DFT results

LDA (VWN) predicts that a (0001)-oriented surface of Li₅Sn₂ in #166 (19.8 Å slab) (remark: doubtful: it includes the strain energy of another functional's geometry) has a surface formation energy of 0.90 J m⁻². DFT-PBEsol gives BaCaHfSnO6 in I-4 a volume per atom of 13.5 Å³ per atom. rSCAN predicts that Ga₂GeSiO₇ in #8 has an average electron effective mass of 0.35 m_0. HSE06@PBE gives a sheet of 1T-HfS₂ in #164 (4L) an ionisation energy of 6.85 eV. DFT-PBE predicts that Ga substituting for Ge in GeSiO4 in I-4 (1 in 5) has a M_tot per cell of 1 μ_B and a max. atomic spin moment ms of 0.135 μ_B. DFT-PBE predicts that the (010) surface of Ge2N2O in Cmc21 (8.8 Å film) has a mean nearest-neighbour distance of 1.799 Å, a height difference between the highest and lowest nuclei in the film of 7.379 Å and a shortest interatomic distance of 1.750 Å. DFT (LDA) gives the (110) surface of MnCoB4 in Pmm2 (4.7 Å film) an E_vac − EF of 5.29 eV. rev-vdW-DF2 gives a sheet of MoSeTe in #164 (2L) an energy of cleavage of 0.36 J m⁻². RPBE predicts that a neutral Ir vacancy in SrIrO3 in Cmcm (30-atom cell) has a N(E) within ~0.4 eV of EF of 0.681 states/eV per atom. MACE-MPA-0 (machine-learned potential) gives a (101̄0)-oriented surface of wurtzite CdSe (7.6 Å slab) a surface formation energy of 0.23 J m⁻². PBE+D3(BJ) predicts that a sheet of HfSn₂S₆ in #12 (layer number N = 1) has an average electron effective mass of 0.60 m_0. DFT (r2SCAN) predicts that In2AlP3 in Cc has a volume per atom of 23.8 Å³ per atom. hybrid DFT (HSE06) predicts that a sheet of Cr2SOBr2 (remark: doubtful) has an ionisation energy of 7.14 eV. SevenNet-0 (machine-learned potential) gives Al₁₂P₉SbAs₂ in #8 a vL (polycrystal) of 6.742 km s⁻¹, an aggregate shear-wave velocity VS of 3.468 km s⁻¹ and a Debye temperature derived from elastic moduli of 414.1 K. PET-MAD-S 1.6 (machine-learned potential) gives HfSeTe in #156 (remark: doubtful: it includes the strain energy of another functional's geometry) an E_f of -1.25 eV per atom. MACE-MPA-0 (machine-learned potential) gives Pb2TeS in P4/mmm a G_Hill of 20.94 GPa, a VRH-averaged elastic modulus E of 53.69 GPa, an energy relative to the composition-weighted average of PbS and PbTe in their Fm3̄m forms of 79.63 meV/atom, a Voigt-Reuss-Hill Poisson ratio ν_VRH of 0.282, a vL (polycrystal) of 3.032 km s⁻¹ and an aggregate shear-wave velocity VS of 1.671 km s⁻¹. PET-MAD-S 1.6 (machine-learned potential) gives a (311)-oriented surface of fluorite-type SrF₂ (13.9 Å slab) (remark: doubtful: the cell's symmetry or starting geometry may have kept it from a lower structure) a surface formation energy of 1.04 J m⁻². When SrF2 (fluorite, Fm-3m) is measured, the surface energy is 0.42 J/m² (controlled cleavage). DFT-PBEsol gives MoW₂Fe₃Ge₂ in #47 (remark: doubtful: it includes the strain energy of another functional's geometry) an energy relative to the composition-weighted average of Mo₃Fe₃Ge₂ and W₃Fe₃Ge₂ in their Pmmm forms of 22.52 meV/atom. DFT-PBEsol predicts that the (11-20) surface of Mg3STe2 in P3m1 (6.5 Å film) has a mean nearest-neighbour distance of 2.568 Å, a height difference between the highest and lowest nuclei in the film of 4.966 Å and a shortest interatomic distance of 2.366 Å. DFT-PBE gives SnGe₂Si₅ in #6 an average distance from Sn to its 4 nearest neighbors of 2.588 Å and an average distance from Ge to its 4 nearest neighbors of 2.465 Å. DFT-PBEsol gives a sheet of GeBiSbTe₄ (remark: doubtful) an ionisation energy of 5.10 eV. DFT (LDA) gives a (101̄0)-oriented surface of Hg₂SSe in #186 (7.5 Å slab) an ionisation energy of 5.71 eV. vdW-DF-C09 gives a (110)-oriented surface of NaCl-type KH (11.9 Å slab) an ionisation energy of 3.10 eV. DFT-PBE gives CuCr₂Se₄ in #227 a volume per atom of 20.1 Å³ per atom. In experiments on it, the volume is 19.72 Å³/atom (293 K, diffraction).